Simulation summary

Task: estimate the r2SCAN result for HgPb₃Se₂Te₂ in Cmmm, #65 ((010) in-plane biaxial strain of -1.2%).
Answer: lattice constant a 8.630 Å, lattice constant b 13.08 Å, lattice constant c 4.301 Å, density 8.449 g/cm³, mean distance to the nearest neighbour 3.007 Å and shortest distance from Te to its first shell of neighbours 2.924 Å

Q: What does r2SCAN+D3(BJ) give for Nb₃Se₂ in I4/mmm, #139 ((001) in-plane biaxial strain of +1%)?
A: The lattice constant a is 3.427 Å, the lattice constant c is 16.58 Å, the density is 7.447 g/cm³, the mean distance to the nearest neighbour is 2.706 Å, the shortest distance from Se to its first shell of neighbours is 2.695 Å and the longest distance from Se to its first shell of neighbours is 2.752 Å.

Task: estimate the r2SCAN result for Mg2SSe in I41/amd.
Answer: lattice constant a 5.336 Å, lattice constant c 10.65 Å, density 3.496 g/cm³ and mean distance to the nearest neighbour 2.600 Å

Q: What does r2SCAN give for TaAsP in P2/c, #13 ([010] axis strained uniaxially by +0.8%)?
A: The lattice constant a is 7.650 Å, the lattice constant b is 6.779 Å, the lattice constant c is 9.111 Å, the density is 9.284 g/cm³, the mean distance to the nearest neighbour is 2.518 Å and the shortest distance from P to its first shell of neighbours is 2.244 Å.

Task: estimate the r2SCAN result for Ir5GaAl4 in P4/mmm.
Answer: lattice constant a 2.999 Å, lattice constant c 15.00 Å, density 14.01 g/cm³, mean distance to the nearest neighbour 2.596 Å, shortest distance from Ir to its first shell of neighbours 2.594 Å and longest distance from Ir to its first shell of neighbours 2.611 Å

Task: estimate the r2SCAN result for Sc₉Al₃O₂ in P3̄m1, #164 ([112̄0] axis strained uniaxially by -2.4%).
Answer: lattice constant a 6.225 Å, lattice constant c 7.678 Å, density 3.389 g/cm³, mean distance to the nearest neighbour 2.373 Å, shortest distance from O to its first shell of neighbours 2.163 Å and longest distance from O to its first shell of neighbours 2.227 Å

Q: What does r2SCAN give for In4Te3 in Pnnm (-4.5% biaxial strain in the (100) plane)?
A: The lattice constant a is 13.37 Å, the lattice constant b is 15.28 Å, the lattice constant c is 4.270 Å, the density is 6.410 g/cm³, the mean distance to the nearest neighbour is 2.875 Å and the shortest distance from In to its first shell of neighbours is 2.770 Å.
Experimentally, In4Te3 (Pnnm) has a = 12.749 Å (single crystal, single-crystal X-ray diffraction, on the paper's own axes).

Q: What does r2SCAN give for Mg₄Zr₄Pd₇Pt in Cm, #8?
A: The lattice constant a is 18.76 Å, the lattice constant b is 4.387 Å, the lattice constant c is 7.597 Å, the density is 8.145 g/cm³, the mean distance to the nearest neighbour is 2.695 Å and the β of the conventional cell is 113.8 °.

Q: What does PBEsol give for Fe₂Si in P4/mmm, #123 (nonmagnetic calculation)?
A: The lattice constant a is 2.663 Å, the lattice constant c is 8.613 Å, the density is 7.602 g/cm³ and the mean distance to the nearest neighbour is 2.343 Å.
Measurements on Fe2Si (phase not stated) find a density of 7 g/cm³.

Task: estimate the r2SCAN result for LaLuTa2N4O2 in Fmm2.
Answer: lattice constant a 7.791 Å, lattice constant b 7.844 Å, lattice constant c 8.249 Å, density 10.06 g/cm³ and mean distance to the nearest neighbour 2.100 Å

Q: What does r2SCAN+D3(BJ) give for Ti₂PtSe₆ in C2/m, #12 (at 3 gigapascals)?
A: The lattice constant a is 15.36 Å, the lattice constant b is 3.562 Å, the lattice constant c is 7.163 Å, the density is 6.752 g/cm³, the mean distance to the nearest neighbour is 2.514 Å and the shortest distance from Se to its first shell of neighbours is 2.502 Å.

Task: estimate the PBEsol result for Ga₇P₅Sb₂ in R3m, #160 ((101̄0) in-plane biaxial strain of -0.75%).
Answer: lattice constant a 3.991 Å, lattice constant c 67.93 Å, density 4.746 g/cm³, mean distance to the nearest neighbour 2.377 Å, shortest distance from P to its first shell of neighbours 2.327 Å and longest distance from P to its first shell of neighbours 2.411 Å

Q: What does HSE06 give for SrHOCl in P6₃mc, #186 ((112̄0) in-plane biaxial strain of +1.5%)?
A: The lattice constant a is 4.197 Å, the lattice constant c is 10.18 Å, the density is 3.035 g/cm³, the mean distance to the nearest neighbour is 1.825 Å, the shortest distance from H to its first shell of neighbours is 0.966 Å and the longest distance from H to its first shell of neighbours is 0.966 Å.

Task: estimate the r2SCAN result for Co₄Ni in Immm, #71 ((100) in-plane biaxial strain of -0.8%).
Answer: lattice constant a 2.477 Å, lattice constant b 3.482 Å, lattice constant c 12.28 Å, density 9.233 g/cm³, mean distance to the nearest neighbour 2.446 Å and shortest distance from Co to its first shell of neighbours 2.444 Å

Task: estimate the PBEsol result for Fe3CoPt4 in C2/m.
Answer: lattice constant a 8.329 Å, lattice constant b 3.787 Å, lattice constant c 7.576 Å, density 15.71 g/cm³, mean distance to the nearest neighbour 2.640 Å and β of the conventional cell 117.1 °

Task: estimate the r2SCAN result for Ru₃Ni₃Ge₂Si₂ in Cm, #8.
Answer: lattice constant a 12.40 Å, lattice constant b 3.837 Å, lattice constant c 6.922 Å, density 8.236 g/cm³, mean distance to the nearest neighbour 2.357 Å and β of the conventional cell 123.5 °

Q: What does HSE06 give for Zn₂Hg₂SSe₃ in P3m1, #156 ((0001) in-plane biaxial strain of +2.4%)?
A: The lattice constant a is 4.244 Å, the lattice constant c is 13.43 Å, the density is 6.346 g/cm³, the mean distance to the nearest neighbour is 2.499 Å, the shortest distance from S to its first shell of neighbours is 2.350 Å and the longest distance from S to its first shell of neighbours is 2.592 Å.

Q: What does PBE give for Lu₃Fe₄Ge₄ in Immm, #71?
A: The lattice constant a is 4.084 Å, the lattice constant b is 6.771 Å and the lattice constant c is 13.21 Å.

Q: What does r2SCAN give for MnZrO₃ in R3c, #161 ((0001) in-plane biaxial strain of +1.5%)?
A: The lattice constant a is 5.473 Å, the lattice constant c is 14.24 Å, the density is 5.237 g/cm³, the mean distance to the nearest neighbour is 2.075 Å, the shortest distance from Mn to its first shell of neighbours is 2.124 Å and the longest distance from Mn to its first shell of neighbours is 2.345 Å.

Task: estimate the HSE06 result for BiO₂ in C2/c, #15.
Answer: lattice constant a 12.38 Å, lattice constant b 5.129 Å, lattice constant c 5.656 Å, density 9.265 g/cm³, mean distance to the nearest neighbour 2.097 Å and β of the conventional cell 105.9 °
As measured, it has a = 12.367, b = 5.118, c = 5.567 Å (powder diffraction, on the paper's own axes).

Task: estimate the r2SCAN+rVV10 result for ZrMo2SnSe8 in P2/m (at 4 GPa).
Answer: lattice constant a 6.168 Å, lattice constant b 3.545 Å, lattice constant c 11.75 Å, density 6.681 g/cm³, mean distance to the nearest neighbour 2.602 Å and shortest distance from Mo to its first shell of neighbours 2.564 Å

Q: What does HSE06+D3 give for N in C222₁, #20 (at 2 gigapascals)?
A: The lattice constant a is 3.728 Å, the lattice constant b is 5.750 Å, the lattice constant c is 6.227 Å, the density is 1.394 g/cm³, the mean distance to the nearest neighbour is 1.101 Å and the shortest distance from N to its first shell of neighbours is 1.101 Å.
Experimentally, N2 (solid) at ambient pressure has a density of 1035 kg/m³.

Task: estimate the r2SCAN result for V₄Pd in Fmmm, #69 (at 8 gigapascals).
Answer: lattice constant a 3.056 Å, lattice constant b 4.228 Å, lattice constant c 20.23 Å, density 7.883 g/cm³, mean distance to the nearest neighbour 2.495 Å and shortest distance from V to its first shell of neighbours 2.467 Å

Task: estimate the PBEsol result for rhombohedral BiFeO₃.
Answer: lattice constant a 5.545 Å, lattice constant c 13.63 Å, density 8.586 g/cm³ and mean distance to the nearest neighbour 2.011 Å
When it is measured, a = 5.578, c = 13.862 Å (rhombohedral, powder, XRD Rietveld) and the density is 8.37 g/cm³.

Task: estimate the HSE06 result for GaAl₄P₂As₃ in I4̄m2, #119.
Answer: lattice constant a 3.952 Å, lattice constant c 27.95 Å, density 3.534 g/cm³ and mean distance to the nearest neighbour 2.414 Å

Task: estimate the r2SCAN result for Cd₃ZnHg₂O₆ in C2/m, #12 (C2/m ordered phase, 67% dissimilar pairs).
Answer: lattice constant a 5.881 Å, lattice constant b 10.38 Å, lattice constant c 5.706 Å, density 8.610 g/cm³ and mean distance to the nearest neighbour 2.053 Å

Task: estimate the r2SCAN+D3(BJ) result for Hf₂VS₂Se₄ in P3̄m1, #164 ([0001] axis strained uniaxially by -0.8%).
Answer: lattice constant a 3.619 Å, lattice constant c 17.87 Å, density 6.458 g/cm³, mean distance to the nearest neighbour 2.557 Å, shortest distance from S to its first shell of neighbours 2.524 Å and longest distance from S to its first shell of neighbours 2.524 Å

Task: estimate the r2SCAN+D3(BJ) result for LiH₄PCO₃ in P2₁/c, #14 ([010] axis strained uniaxially by -1.2%).
Answer: lattice constant a 9.205 Å, lattice constant b 4.507 Å, lattice constant c 9.314 Å, density 1.766 g/cm³, mean distance to the nearest neighbour 1.280 Å and shortest distance from H to its first shell of neighbours 1.001 Å
Experimentally, LiH4PCO3 (P21/c) has a = 9.267, b = 4.604, c = 9.384 Å (single crystal, 85 K, single-crystal X-ray diffraction, on the paper's own axes).

Q: What does r2SCAN give for Ni₂AgCu₂In in P6̄m2, #187?
A: The lattice constant a is 4.289 Å, the lattice constant c is 5.178 Å, the density is 9.405 g/cm³ and the mean distance to the nearest neighbour is 2.509 Å.

Q: What does PBEsol give for RhCoNi₂Al₄ in Amm2, #38?
A: The lattice constant a is 2.865 Å, the lattice constant b is 5.693 Å, the lattice constant c is 11.79 Å, the density is 6.686 g/cm³ and the mean distance to the nearest neighbour is 2.481 Å.

Task: estimate the HSE06 result for Cd₆TiO₈ in Fm3̄m, #225 (at 2 gigapascals).
Answer: lattice constant a 9.285 Å, density 7.055 g/cm³ and mean distance to the nearest neighbour 2.164 Å

Task: estimate the r2SCAN result for SrIr₂B₂ in Fddd, #70 ((001) in-plane biaxial strain of +4.5%).
Answer: lattice constant a 6.340 Å, lattice constant b 9.860 Å, lattice constant c 10.26 Å, density 10.22 g/cm³, mean distance to the nearest neighbour 2.317 Å and shortest distance from B to its first shell of neighbours 2.119 Å
When SrIr2B2 (Fddd) is measured, a = 10.723 Å (on the paper's own axes).